Ba$_{2}$CoMnO$_{6}$ [P6$_{3}$mc] | r²SCAN+U | largest atomic moment: 2.54 μB | magnetisation: 0.00 T
LiMg3MoO5 [P2] | r²SCAN+U | volume: 9.7 Å³/atom
Y$_{2}$SnC$_{6}$ [P$\bar{3}$m1] | r²SCAN+rVV10 | theoretical band gap: 0.00 eV
PdSeS [Pca2$_{1}$] | vdW-DF3-opt2 | density: 5.96 g/cm³ | energy above competing phases: 36 meV/atom
Ra$_{2}$YBiO$_{6}$ [Fm$\bar{3}$m] | r²SCANh | theoretical band gap: 3.56 eV
HgO [Pbcm] | r²SCAN+rVV10 | volume: 16.9 Å³/atom; vs lab value: HgO (Imm2): volume = 16.13 Å³/atom (diffraction)
BaHfSe$_{3}$ [Pnma] | r2SCAN | shear modulus: 33 GPa | Young's modulus: 84 GPa
trirutile MnSb$_{2}$O$_{6}$ | r²SCAN+U | largest atomic moment: 4.18 μB | magnetisation: 0.00 T | lead of parallel spins over the best other order: -6 meV per magnetic atom; vs lab value: MnSb2O6 (P321): ordered moment = 4.6 μB (for Mn, at 2.6 K, by neutron diffraction, on a powder); MnSb2O6 (trigonal chiral layered, P321): saturation moment per atom = 0.5444 μB (powder, in a saturating field, 2.4 K, pulsed-field magnetisation)